ordered In0.25Ga0.75P (No. 160)
functional: PBEsol
E_form: -0.33 eV per atom

Hf2ZrSnS8 (No. 10)
functional: PBE+D3(BJ)
E_form: -1.36 eV per atom

Si4C3 (No. 166)
functional: PBEsol
E_form: 0.42 eV per atom

LuSe (P63mc)
functional: PBEsol
E_form: -1.11 eV per atom

Nb3WC2 (No. 8)
functional: PBEsol
E_form: -0.47 eV per atom

CdBeSeTe (No. 156)
functional: PBEsol
E_form: -0.34 eV per atom

YGaAl2N4 (No. 111)
functional: PBEsol
E_form: -1.13 eV per atom

WPCl (P-6m2)
functional: LDA
remark: doubtful: it includes the strain energy of another functional's geometry
E_form: -0.17 eV per atom

Ti3Mo3Al4 (Amm2)
functional: PBE
E_form: -0.24 eV per atom

ScGeSbTe4 (No. 119)
functional: RPBE
E_form: -0.39 eV per atom

AlScO3 (Pm-3m)
functional: revPBE
E_form: -2.65 eV per atom

AuAg2In (No. 225)
functional: WC
E_form: -0.07 eV per atom

Ta2NbN3 (No. 189)
functional: PET-OMat-S (machine-learned potential)
E_form: -1.17 eV per atom

ordered In0.25Ga0.5Al0.25Sb (No. 25)
functional: PBE+D3(BJ)
remark: doubtful: it includes the strain energy of another functional's geometry
E_form: -0.08 eV per atom

AgCo3 (Pmmm)
functional: PBEsol
E_form: 0.28 eV per atom

BiPd (No. 14)
functional: MACE-MPA-0 (machine-learned potential)
E_form: -0.33 eV per atom

In3Ga3P4As2 (No. 8)
functional: PET-OMAD-S (machine-learned potential)
E_form: -0.26 eV per atom

In2Y3Al3N8 (Pm)
functional: r2SCAN
remark: doubtful: it includes the strain energy of another functional's geometry
E_form: -1.16 eV per atom

NbSbBr (P-6m2)
functional: PET-MAD-S 1.6 (machine-learned potential)
remark: doubtful: it includes the strain energy of another functional's geometry
E_form: -0.40 eV per atom

LaBiSc2O6 (No. 164)
functional: vdW-DF2
remark: doubtful: it includes the strain energy of another functional's geometry
E_form: -3.22 eV per atom

HfFe2 (No. 227)
functional: PBE
remark: doubtful: it includes the strain energy of another functional's geometry
E_form: -0.32 eV per atom

GeBiTe2 (No. 12)
functional: PET-OMAD-S (machine-learned potential)
remark: doubtful: it relaxed to a cell whose proportions differ from the given one's by over 8%
E_form: -0.07 eV per atom

CdSnO3 (R32)
functional: PBE+D3
remark: doubtful: it includes the strain energy of another functional's geometry
E_form: -1.47 eV per atom

InGaAlAs3 (No. 8)
functional: PBEsol
E_form: -0.31 eV per atom

ordered InGa0.5Al0.5O3 (No. 187)
functional: PBEsol+D3
E_form: -2.14 eV per atom

CsCl-type TiCu
functional: PBEsol
E_form: -0.05 eV per atom
experiment: TiCu (P4/nmm): formation enthalpy -19.2 kJ/mol (powder, high-temperature calorimetry)

CsHg4As3 (No. 123)
functional: revPBE
E_form: -0.25 eV per atom

GaB2Sb2P (No. 38)
functional: rVV10
E_form: 0.44 eV per atom

SrPbBr4 (P4/nmm)
functional: r2SCAN+D3(BJ)
E_form: -1.76 eV per atom

GeSb2S4 (No. 119)
functional: r2SCAN+SOC
remark: doubtful: it includes the strain energy of another functional's geometry
E_form: -0.15 eV per atom

Ni2CuSn (No. 225)
functional: PBE
E_form: -0.12 eV per atom

MgCaO2 (No. 40)
functional: PBE
E_form: -2.68 eV per atom